DFT results

Within PBE0-1/3, a neutral O interstitial in LiAl5O8 (space group P4332) (56-atom cell) is found to have a calculated widest gap near the Fermi level of 8.490 eV and a calculated gap between filled and empty levels of 8.490 eV.
Within DFT-HSE06, the Na_Ba defect (6-fold site) in beta-dibarium titanate (substituted fraction x = 1/8) is found to have a calculated widest gap near the Fermi level of 3.184 eV, a calculated gap between filled and empty levels of 2.227 eV, a net spin moment of the cell of 1 μB and a largest spin moment on one atom of 0.616 μB.
Within PBEsol+D3(BJ), N substituting for O in H3OBr (space group R3m) (1 in 9) is found to have a calculated widest gap near the Fermi level of 4.263 eV and a calculated gap between filled and empty levels of 0.321 eV.
Within DFT-HSE06, the H_F defect (2-fold site) in BaYF5 (space group C2/c, No. 15) (substituted fraction x = 1/20) is found to have a calculated widest gap near the Fermi level of 6.685 eV and a calculated gap between filled and empty levels of 6.685 eV.
Within DFT-r2SCAN, the Cl_Te defect (site 5 of 7) in ordered CdSe0.125Te0.875 (space group R3m, No. 160) (dopant: Cl, 3.57%) is found to have a calculated widest gap near the Fermi level of 0.785 eV and a calculated gap between filled and empty levels of 0.000 eV.
Within r2SCAN+D3(BJ), NbMo2ReS8 (space group Imm2) is found to have a calculated widest gap near the Fermi level of 0.799 eV and a calculated gap between filled and empty levels of 0.799 eV.
The Ti_Sc defect in Y2ScAlO6 (space group R-3, No. 148) (substituted fraction x = 1/4) was studied in GW (G₀W₀@HSE06) (remark: doubtful), where its calculated widest gap near the Fermi level equals 3.649 eV.
The Zn_V defect in zircon lutetium vanadate (substituted fraction x = 1/6) was studied in DFT-HSE06, where its calculated widest gap near the Fermi level equals 2.195 eV, its calculated gap between filled and empty levels equals 0.000 eV, its net spin moment of the cell equals 3 μB and its largest spin moment on one atom equals 0.615 μB. When undoped LuVO4 (I41/amd) is measured, the band gap is 3.76 eV (optical absorption).
The Ni_Ag defect in CsAgO (space group I4/mmm, No. 139) (substituted fraction x = 1/12) was studied in DFT (LDA) (remark: doubtful), where its calculated widest gap near the Fermi level equals 0.488 eV.
The Mg_Si defect (site 4 of 11) in Ge3Si11 (space group Cm, No. 8) (dopant: Mg, 3.03%) was studied in DFT-HSE06, where its calculated widest gap near the Fermi level equals 0.735 eV and its calculated gap between filled and empty levels equals 0.000 eV.
Within mTASK, titanium on the potassium site in cubic perovskite KTaO$_3$ (1 out of 8) (remark: doubtful: the moment doesn't fit the electron count, so bands are partly filled on this k-mesh) is found to have a calculated widest gap near the Fermi level of 2.140 eV and a calculated gap between filled and empty levels of 0.000 eV. When undoped KTaO3 (Pm-3m) is measured, the band gap is 3.6 eV (powder, diffuse reflectance absorption spectroscopy).
P substituting for N (next to 3 Ga and 3 Y) in Y2Sc2GaN5 (space group R3m) (1 in 15) was studied in M06, where its calculated widest gap near the Fermi level equals 2.015 eV and its calculated gap between filled and empty levels equals 2.015 eV.